Computed values

beta-Sn in I41/amd by DFT (LDA) => cell volume per atom 26.7 A^3/atom [expt.: volume 27.05 Å³/atom (diffraction)]
CNbSi in P4/nmm, no. 129 by DFT-PBEsol => cell volume per atom 11.7 A^3/atom
AsGaSZn in R3m, no. 160 by MACE-MPA-0 (machine-learned potential) => cell volume per atom 22.1 A^3/atom
As₄Ga₃In₂N in R3m, no. 160, (0001) biaxial strain, ε = +2% by DFT-r2SCAN => cell volume per atom 23.0 A^3/atom
BiCa₂Sb₂ in Immm, no. 71, (100) biaxial strain, ε = -1.2% by DFT-HSE06 => cell volume per atom 30.0 A^3/atom
Pb₅SSe₄ in R3m, no. 160 by DFT-r2SCAN => cell volume per atom 37.3 A^3/atom
AgCd₂GaTe₄ in I-42m, no. 121, (001) biaxial strain, ε = -0.5% by DFT-PBEsol => cell volume per atom 31.8 A^3/atom
As₄Cd₂SiSn in I-42m, no. 121, +2.4% [100] uniaxial strain by DFT-HSE06 => cell volume per atom 26.3 A^3/atom
AlPtSn in F-43m, no. 216 by OFR2 => cell volume per atom 19.4 A^3/atom
MgRh2In in Fm-3m by rSCAN => cell volume per atom 15.6 A^3/atom
CoMn8 in I4/mmm by DFT-HSE06 (remark: not the ground state; doubtful) => cell volume per atom 10.2 A^3/atom
AuPdSnZr in F-43m, no. 216 by vdW-DF3-opt1 => cell volume per atom 18.6 A^3/atom
Au₄Rb₄SSe₂Te in Imm2, no. 44 by DFT-HSE06 => cell volume per atom 35.3 A^3/atom
BNi₂ in I4/mcm, no. 140, pressurized to 4.5 GPa by DFT-HSE06 => cell volume per atom 8.4 A^3/atom [expt.: BNi2 (I4/mcm) at ambient pressure: volume 8.82 Å³/atom (diffraction)]
YAgTe2 in P212121 by N12 => cell volume per atom 28.3 A^3/atom
NiAs-type PtSn by DFT-PBEsol => cell volume per atom 20.0 A^3/atom [expt.: volume 19.91 Å³/atom (diffraction)]
LuPPt in P-6m2, no. 187 by r2SCAN+SOC => cell volume per atom 18.1 A^3/atom
Cs2RbInI4 in P2/m by PET-OMat-S+D3(BJ) (machine-learned potential) => cell volume per atom 50.7 A^3/atom
lime (CaO), (111) biaxial strain, ε = +0.8% by DFT (LDA) => cell volume per atom 13.2 A^3/atom [expt.: unstrained CaO (Fm-3m): volume 13.92 Å³/atom (298 K, diffraction)]
La2CoRh2Ni in C2/m, +1.6% uniaxial strain along [010] by DFT-r2SCAN => cell volume per atom 17.4 A^3/atom
Si₇Sn₃ in I-4m2, no. 119, pressurized to 1.5 GPa by DFT-r2SCAN => cell volume per atom 23.6 A^3/atom
Zn2Ga2Sn2Sb5As in C2 by DFT-PBEsol => cell volume per atom 29.3 A^3/atom
CsK2InCl6 in R3 by DFT-r2SCAN => cell volume per atom 34.6 A^3/atom
Au₂CuNiSn₂ in Immm, no. 71, pressurized to 4 GPa by vdW-DF => cell volume per atom 18.6 A^3/atom
Hf₂N₄TaZr in Pmm2, no. 25 by DFT-PBEsol => cell volume per atom 11.2 A^3/atom
C₂NbTi in R3m, no. 160 by TM => cell volume per atom 10.8 A^3/atom
Ba₃O₉PbSn₂ in P-3m1, no. 164 by DFT-r2SCAN => cell volume per atom 14.6 A^3/atom
CsNa₂S₄Ta in I-42m, no. 121 by DFT-r2SCAN => cell volume per atom 29.6 A^3/atom
GeO₂ in Pna2₁, no. 33, +1% [100] uniaxial strain by DFT-r2SCAN => cell volume per atom 15.5 A^3/atom [expt.: unstrained GeO2 (P42/mnm): volume 9.23 Å³/atom (diffraction)]
CsH2SI in Pmma by DFT-r2SCAN => cell volume per atom 35.3 A^3/atom
GaHfMgZn in Pmmm, no. 47 by r2SCAN+SOC => cell volume per atom 17.3 A^3/atom
Nb2IrPt5 in I4/mmm, -1% uniaxial strain along [100] by DFT-PBEsol => cell volume per atom 15.2 A^3/atom